First-principles data

SnAlLi2 (P4/mmm, no. 123) by r²SCAN => E_f -0.24 eV per atom
ZnCdAg2 (P4/mmm, no. 123) by r²SCAN => E_f -0.05 eV per atom
VNbRb2O6 (C222_1, no. 20) by r²SCAN => E_f -2.62 eV per atom
HgGaF4 (P2/m) by r²SCAN => E_f -2.36 eV per atom
KRbCl2F2 (I4mm, no. 107) by r2SCAN+rVV10 => E_f -2.06 eV per atom
Al2Hf3 (P4_2/mnm, no. 136) by r²SCAN => E_f -0.38 eV per atom
BeCN2 (Cc, no. 9) by r2SCAN+rVV10 => E_f -0.62 eV per atom
Li2IrCu (Pmmm) by r²SCAN => E_f -0.09 eV per atom
SnIn3Sr (I4mm, no. 107) by PBEsol => E_f -0.28 eV per atom
NbScN2 (P6_3/mmc, no. 194) by r2SCAN+rVV10 => E_f -1.96 eV per atom
GaHgBSe4 (I-4, no. 82) by r2SCAN+rVV10 => E_f -0.39 eV per atom
HgCa2F6 (P-3m1, no. 164) by r2SCAN+rVV10 => E_f -3.41 eV per atom
PdCa2Sr2 (P4/mmm, no. 123) by r²SCAN => E_f -0.29 eV per atom
AlB2-type yttrium diboride by PBEsol => E_f -0.63 eV per atom
Y2C2S (C2/m) by r2SCAN+rVV10 => E_f -1.25 eV per atom
ZrSc3C3 (R3c, no. 161) by r2SCAN+rVV10 => E_f -0.61 eV per atom
Be3Cu2Ti (P6/mmm, no. 191) by PBEsol => E_f -0.17 eV per atom
SnCaS2 (I4_1/amd, no. 141) by r2SCAN+rVV10 => E_f -1.45 eV per atom
Be3Ru2 (P4/mbm, no. 127) by r²SCAN => E_f -0.42 eV per atom
Zn6Ge3Se5S7 (P1) by r²SCAN => E_f -0.68 eV per atom
NaBaAlH6 (F-43m) by r²SCAN => E_f -0.41 eV per atom
ZnMgSiP3 (Cc, no. 9) by r²SCAN => E_f -0.31 eV per atom
NaLaZr2O6 (Pmc21) by r²SCAN => E_f -3.50 eV per atom
B1 magnesium selenide by HSE06 => E_f -1.40 eV per atom; vs measured: formation enthalpy -293 kJ/mol, or -1.52 eV/atom (powder, tabulated experimental enthalpy)
AlCoF6 (R-3, no. 148), without spin polarization by r²SCAN => E_f -2.96 eV per atom
TiTe (P63/mmc) by r2SCAN+rVV10 => E_f -0.78 eV per atom
SnSr3Br4F4 (P4mm, no. 99) by r2SCAN+rVV10 => E_f -2.98 eV per atom
cubic lead titanate (Pm-3m, no. 221) by HSE06 => E_f -2.33 eV per atom; vs measured: PbTiO3 (P4mm): formation enthalpy -1191 kJ/mol (single crystal, 298 K, Knudsen effusion mass spectrometry with DSC heat capacities)
Cu4PS (P4/mmm, no. 123) by r²SCAN => E_f -0.13 eV per atom
TaTlO3 (Pm-3m, no. 221) by r2SCAN+rVV10 => E_f -2.44 eV per atom
SrSb2O8C2 (Ccc2, no. 37) by r²SCAN => E_f -1.80 eV per atom
Cu3RbCl4 (R32, no. 155) by r2SCAN+rVV10 => E_f -1.01 eV per atom